At the hybrid DFT (HSE06) level, Ga2BAs3 (P3m1, No. 156) ((0001)-plane biaxial strain: +1%) shows a calculated bandgap energy of 0.51 eV. According to DFT-PBEsol, AgCuSnSe3 (Cm) has a calculated bandgap energy of 0.00 eV. According to DFT-PBEsol, Zr2Hf2C3N (R3m, No. 160) (uniaxial strain ε = +1% along [0001]) has a calculated bandgap energy of 0.00 eV. Measurements on BaPd2As2 (P4/mmm) find a band gap of 0 eV (a metal, no gap). According to DFT-PBEsol, BaPd2As2 (C2/m) has a calculated bandgap energy of 0.00 eV. According to optB88-vdW, ordered HgS0.5Se0.5 (Cm, No. 8) ((001)-plane biaxial strain: +2.4%) has a calculated bandgap energy of 0.00 eV. At the HSE06@PBE level, In3GaSe4 (P3m1) (-1% biaxial strain in the (0001) plane) shows a calculated bandgap energy of 1.16 eV. At the HSE06@PBE level, ordered Ba0.5Sr0.5ZrO3 (P4/mmm, No. 123) shows a calculated bandgap energy of 5.11 eV. When unstrained Si3N4 (amorphous) is measured, the band gap is 5.0 eV (stoichiometric). At the DFT-PBE level, willemite-II Si3N4 ((001)-plane biaxial strain: +1%) shows a calculated bandgap energy of 3.98 eV. As measured, unstrained AlSb (zincblende, F-43m) has a band gap of 1.6 eV (0 K). According to DFT (r2SCAN), AlSb ((001)-plane biaxial strain: +3%) has a calculated bandgap energy of 1.07 eV. At the hybrid DFT (HSE06) level, CSi2O6 (C222) (at 2 GPa) shows a calculated bandgap energy of 7.93 eV. According to HSE03, TaAlO4 (Cm, No. 8) (in the VTaO4 lattice) has a calculated bandgap energy of 4.58 eV. When LiBr (Fm-3m) at ambient pressure is measured, the band gap is 7.9 eV. According to GW (G₀W₀@PBE), B1 LiBr (under an applied pressure of 1.5 GPa) has a calculated bandgap energy of 7.37 eV. At the DFT-PBE level, Ti3TaCo12 (R-3m) (+2.4% biaxial strain in the (0001) plane) shows a calculated bandgap energy of 0.00 eV. In the lab, TlSe (tetragonal, I4/mcm) shows a band gap of 0.73 eV (single crystal, indirect, optical absorption). At the DFT (r2SCAN) level, TlSe (P6_3/mmc, No. 194) (initial structure: NiAs type) shows a calculated bandgap energy of 0.00 eV. According to DFT-PBEsol, NbBGe2 (R3m) has a calculated bandgap energy of 0.00 eV. At the HSE06@PBE level, Sr2ZrPbO6 (P4/m) shows a calculated bandgap energy of 3.00 eV.